Simulation summary

## Ag2MgSiSe4 (space group I-42m, no. 121)
PET-OMat-S (machine-learned potential) results
elastic constant C44: 19.13 GPa
highest zone-centre vibration of the computed cell: 392.6 cm⁻¹
Poisson's ratio (Hill average): 0.360
longitudinal speed of sound in a polycrystal: 3.790 km/s
transverse speed of sound in a polycrystal: 1.775 km/s
elastic Debye temperature: 201.2 K

## GaAsO4 (space group I-4, no. 82)
SevenNet-0 (machine-learned potential) results
elastic constant C44: 18.65 GPa
Poisson's ratio (Hill average): 0.226
longitudinal speed of sound in a polycrystal: 3.480 km/s
transverse speed of sound in a polycrystal: 2.071 km/s
elastic Debye temperature: 266.0 K

## CoTa4Si (space group I422, no. 97)
PET-OMat-S (machine-learned potential) results
elastic constant C44: 89.73 GPa
Poisson's ratio (Hill average): 0.315
longitudinal speed of sound in a polycrystal: 4.803 km/s
transverse speed of sound in a polycrystal: 2.497 km/s
elastic Debye temperature: 330.8 K
measured: CoTa4Si (P4/mcc): Debye temperature = 346 K (polycrystal, calorimetric, heat capacity at 0.6-10 K)

## CuK4RbO2Se (space group P4/mmm, no. 123)
MACE-MPA-0 (machine-learned potential) results
elastic constant C44: 5.46 GPa
Poisson's ratio (Hill average): 0.302
longitudinal speed of sound in a polycrystal: 3.650 km/s
transverse speed of sound in a polycrystal: 1.944 km/s
elastic Debye temperature: 211.4 K

## GaRhFeZr (space group F-43m, no. 216)
GGA-PBEsol results
elastic constant C44: 93.94 GPa
Poisson's ratio (Hill average): 0.302
longitudinal speed of sound in a polycrystal: 5.859 km/s
transverse speed of sound in a polycrystal: 3.122 km/s
elastic Debye temperature: 428.0 K

## NbMnLaO6 (space group P312, no. 149)
PET-OMat-S (machine-learned potential) results
elastic constant C44: 48.53 GPa
Poisson's ratio (Hill average): 0.332
longitudinal speed of sound in a polycrystal: 6.263 km/s
transverse speed of sound in a polycrystal: 3.144 km/s
elastic Debye temperature: 440.2 K

## AlGaIn2Sb4 (space group R3m, no. 160)
PET-OMAD-S+D3(BJ) (machine-learned potential) results
elastic constant C44: 19.70 GPa
Poisson's ratio (Hill average): 0.298
Vickers hardness (empirical estimate): 3.487 GPa
longitudinal speed of sound in a polycrystal: 3.810 km/s
transverse speed of sound in a polycrystal: 2.043 km/s
elastic Debye temperature: 217.4 K

## TiYB4 (space group P6/mmm, no. 191)
PET-OMat-S (machine-learned potential) results
elastic constant C44: 205.4 GPa
Poisson's ratio (Hill average): 0.111
longitudinal speed of sound in a polycrystal: 9.668 km/s
transverse speed of sound in a polycrystal: 6.394 km/s
elastic Debye temperature: 961.3 K

## KAg3ZrSe4 (space group P-43m)
AM05 results
elastic constant C44: 2.12 GPa
Poisson's ratio (Hill average): 0.426

## W2MoAl (space group P42/mmc)
PET-OMAD-S (machine-learned potential) results
elastic constant C44: 107.9 GPa
Poisson's ratio (Hill average): 0.269
longitudinal speed of sound in a polycrystal: 5.568 km/s
transverse speed of sound in a polycrystal: 3.130 km/s
elastic Debye temperature: 419.5 K

## ZrBaN2 (space group P4/nmm, no. 129)
PET-OMAD-S (machine-learned potential) results
elastic constant C44: 28.71 GPa
Poisson's ratio (Hill average): 0.390
longitudinal speed of sound in a polycrystal: 4.780 km/s
transverse speed of sound in a polycrystal: 2.027 km/s
elastic Debye temperature: 261.1 K

## In7P5Sb2 (space group R3m, no. 160)
GGA-PBEsol results
elastic constant C44: 23.08 GPa
Poisson's ratio (Hill average): 0.304
Vickers hardness (empirical estimate): 3.890 GPa
longitudinal speed of sound in a polycrystal: 4.227 km/s
transverse speed of sound in a polycrystal: 2.244 km/s
elastic Debye temperature: 246.2 K

## In2Hf2N (space group R-3m, no. 166)
MACE-MPA-0 (machine-learned potential) results
elastic constant C44: 42.54 GPa
Poisson's ratio (Hill average): 0.300
longitudinal speed of sound in a polycrystal: 4.136 km/s
transverse speed of sound in a polycrystal: 2.211 km/s
elastic Debye temperature: 277.9 K

## TiZr3Se8 (space group R-3m, no. 166)
rVV10 results
elastic constant C44: 2.82 GPa
Poisson's ratio (Hill average): 0.320

## TaPt (space group P4/nmm)
PET-OMAD-S (machine-learned potential) results
elastic constant C44: 128.5 GPa
Poisson's ratio (Hill average): 0.353

## Pb5C4Ge (space group I-4)
PET-MAD-S 1.6 (machine-learned potential) results
elastic constant C44: 55.91 GPa
Poisson's ratio (Hill average): 0.257
longitudinal speed of sound in a polycrystal: 3.728 km/s
transverse speed of sound in a polycrystal: 2.133 km/s
elastic Debye temperature: 255.3 K